Calculated properties

DFT-PBEsol gives CoFeNi (Imm2, No. 44) a density of states within about 0.2 eV of the Fermi energy of 1.137 states/eV per atom, an average electron speed at the Fermi level of 2.474 10⁵ m/s, a spin polarisation near the Fermi level of -70.85 % and a maximum local spin moment of 2.596 μ_B. r2SCAN+SOC predicts that CGePb<sub>2</sub> (R3m, No. 160) has a density of states within about 0.2 eV of the Fermi energy of 0.195 states/eV per atom. DFT-PBEsol gives GePt<sub>2</sub>Si (Pmn2<sub>1</sub>, No. 31) (+1% (010) biaxial strain, out-of-plane dimension fixed) a density of states within about 0.2 eV of the Fermi energy of 0.243 states/eV per atom, an energy relative to the unstrained structure of 3.645 meV/atom and a ⟨σ<sub>∥</sub>⟩ (tension positive) of 3.770 GPa. DFT-PBE predicts that Mn<sub>2</sub>Sb (P-62m, No. 189) has a density of states within about 0.2 eV of the Fermi energy of 0.986 states/eV per atom, a spin polarisation near the Fermi level of -69.13 % and a maximum local spin moment of 3.086 μ_B. Experimentally, Mn2Sb (Cu2Sb type) has an ordered moment of 3.87 μB (for Mn, Mn II site, antiparallel to Mn I, neutron diffraction). DFT (r2SCAN) gives Ge<sub>3</sub>NiPd<sub>5</sub> (Amm2, No. 38) (-2.4% (001) biaxial strain, out-of-plane dimension fixed) a density of states within about 0.2 eV of the Fermi energy of 0.216 states/eV per atom, an energy relative to the unstrained structure of 20.78 meV/atom and a ⟨σ<sub>∥</sub>⟩ (tension positive) of -10.01 GPa. DFT-PBE predicts that TiMoC2 (R-3m) (+2.4% uniaxial strain along [0001], other dimensions held) has a density of states within about 0.2 eV of the Fermi energy of 0.342 states/eV per atom, an average electron speed at the Fermi level of 4.997 10⁵ m/s, an energy relative to the unstrained structure of 9.399 meV/atom and a uniaxial stress (tension positive) of 12.32 GPa. DFT-PBEsol predicts that KFe2Sb2 (I4/mmm) (on the lattice of KFe2As2) (remark: doubtful) has a density of states within about 0.2 eV of the Fermi energy of 0.677 states/eV per atom. DFT (LDA) predicts that BiO<sub>4</sub>V (Cmmm, No. 65) (remark: doubtful) has a density of states within about 0.2 eV of the Fermi energy of 0.087 states/eV per atom. PBE+D3(BJ) predicts that AgGaSeTe (R3m) has a density of states within about 0.2 eV of the Fermi energy of 0.682 states/eV per atom and an average electron speed at the Fermi level of 4.629 10⁵ m/s. DFT-PBEsol gives BaMn<sub>2</sub>P<sub>2</sub> (I4/mmm, No. 139) a density of states within about 0.2 eV of the Fermi energy of 0.638 states/eV per atom, a spin polarisation near the Fermi level of -38.31 %, a maximum local spin moment of 1.442 μ_B, an unscreened plasma energy averaged over polarisation directions of 3.027 eV, a Drude ħω_p (ab-plane component) of 3.440 eV and a c-axis Drude plasma frequency of 1.954 eV. Experiment gives BaMn2P2 (ThCr2Si2-type tetragonal, I4/mmm) an ordered moment of 4.2 μB (powder, for Mn, neutron diffraction). DFT (r2SCAN) gives Cu<sub>7</sub>Zn (P2/m, No. 10) a density of states within about 0.2 eV of the Fermi energy of 0.305 states/eV per atom. DFT-PBE predicts that AlFePtRh (Pmmm, No. 47) has a density of states within about 0.2 eV of the Fermi energy of 0.750 states/eV per atom, an average electron speed at the Fermi level of 2.980 10⁵ m/s, a spin polarisation near the Fermi level of -67.62 % and a maximum local spin moment of 3.006 μ_B. DFT (LDA) predicts that NTi<sub>2</sub> (P-3m1, No. 164) (fixed Ti<sub>2</sub>O cell) has a density of states within about 0.2 eV of the Fermi energy of 1.046 states/eV per atom and an average electron speed at the Fermi level of 2.183 10⁵ m/s. DFT-PBE gives C<sub>3</sub>Ta<sub>2</sub>Ti (P-3m1, No. 164) (uniaxial [0001] strain of -3.6%) a density of states within about 0.2 eV of the Fermi energy of 0.315 states/eV per atom, an energy relative to the unstrained structure of 21.04 meV/atom and a uniaxial stress (tension positive) of -17.01 GPa. DFT (LDA) predicts that Ge<sub>3</sub>Sn (P6<sub>3</sub>mc, No. 186) (uniaxial [0001] strain of -3%) has a density of states within about 0.2 eV of the Fermi energy of 0.067 states/eV per atom, an energy relative to the unstrained structure of 9.047 meV/atom and a uniaxial stress (tension positive) of -3.813 GPa. DFT-PBEsol predicts that Ca<sub>2</sub>FeO<sub>6</sub>Ta (P4/mmm, No. 123) (fixed Pb<sub>2</sub>FeTaO<sub>6</sub> cell) has a density of states within about 0.2 eV of the Fermi energy of 0.287 states/eV per atom, a spin polarisation near the Fermi level of -44.46 % and a maximum local spin moment of 3.230 μ_B. DFT-PBE predicts that NbSb<sub>2</sub> (C2/m, No. 12) (-1.2% isotropic strain within the (010) plane) (remark: doubtful) has a density of states within about 0.2 eV of the Fermi energy of 0.159 states/eV per atom. revPBE gives GeO<sub>4</sub>V (Cmmm, No. 65) a density of states within about 0.2 eV of the Fermi energy of 0.434 states/eV per atom, a spin polarisation near the Fermi level of 97.25 % and a maximum local spin moment of 0.994 μ_B. DFT-PBEsol gives O<sub>4</sub>TiW (Cmmm, No. 65) (+2.25% [100]/[010] shear strain) a density of states within about 0.2 eV of the Fermi energy of 0.583 states/eV per atom, an energy relative to the unstrained structure of 0.769 meV/atom and a shear stress τ of 1.018 GPa. DFT (r2SCAN) gives Al (Fm-3m, No. 225) a density of states within about 0.2 eV of the Fermi energy of 0.356 states/eV per atom, an average electron speed at the Fermi level of 15.29 10⁵ m/s and a T<sub>m</sub> of 1086 K. Measurements on it find a melting point of 660 °C (99% purity). DFT-PBE predicts that Ga3N2Bi (I-4m2) has a density of states within about 0.2 eV of the Fermi energy of 0.325 states/eV per atom. vdW-DF-cx gives Ca<sub>2</sub>Se<sub>3</sub>Te<sub>3</sub>Zr<sub>2</sub> (Amm2, No. 38) a density of states within about 0.2 eV of the Fermi energy of 0.194 states/eV per atom. rev-vdW-DF2 predicts that Ca<sub>2</sub>N (R-3m, No. 166) has a density of states within about 0.2 eV of the Fermi energy of 0.302 states/eV per atom and an average electron speed at the Fermi level of 4.621 10⁵ m/s. DFT-PBEsol predicts that AsGa<sub>3</sub>InN<sub>3</sub> (P3m1, No. 156) (uniaxial [0001] strain of -1.2%) has a density of states within about 0.2 eV of the Fermi energy of 0.113 states/eV per atom, an energy relative to the unstrained structure of 1.369 meV/atom and a uniaxial stress (tension positive) of -2.197 GPa.